Calculated properties

Crystal; Symmetry; System; Method; Remark; Calculated E_gap [eV]; observed
CoIr3Sb4Te4; No. 146; -; DD-r²SCANH; -; 1.02; -
ordered Mg0.5Zn0.5O; No. 115; -; HSE; -; 3.44; Mg0.5Zn0.5O (alloy, P63mc): band gap = 4.5 eV (film)
ZrTe2; No. 227; -; HSE; -; 0.00; -
Al5InAs6; P-31m; -3% uniaxial strain along [1-100], other dimensions held; GGA-PBEsol; -; 0.00; -
GaAl2PBi2; No. 44; -; sX-LDA; -; 0.00; -
BiF3; No. 63; -; GW (G0W0 from HSE06); -; 7.65; -
BaSi2; No. 141; -; HSE; -; 0.00; BaSi2 (phase not stated): band gap = 1.3 eV (indirect, approximate)
ordered GaTe0.5S0.5; No. 186; at 4 gigapascals; HSE06+D3; -; 1.13; -
ZrNbF6; Fm-3m; -; TPSS; doubtful: a missing or small moment may come from starting with too little spin, or none; 0.00; -
CuGaW2O6; R3; +1.6% biaxial strain in the (0001) plane, other dimensions held; r²SCAN+SOC; -; 0.00; -
Pd3TeS3Se2; P3m1; -; LDA; -; 0.00; -
In3As2Sb; Pmn21; -; HSE; -; 0.00; -
SrScAu2Ga2; No. 164; -; PBEsol+SOC; -; 0.00; -
RbKZnSn; No. 11; (001) plane strained biaxially by +3.6%, remaining dimensions unchanged; DD-r²SCANH; doubtful: the k-points may have missed a band edge, or a crossing of bands; 0.96; -
SrRh2SiAs; No. 107; -; HSE; -; 0.00; -
NbRuIrCo; Pmmm; -; WC; -; 0.00; -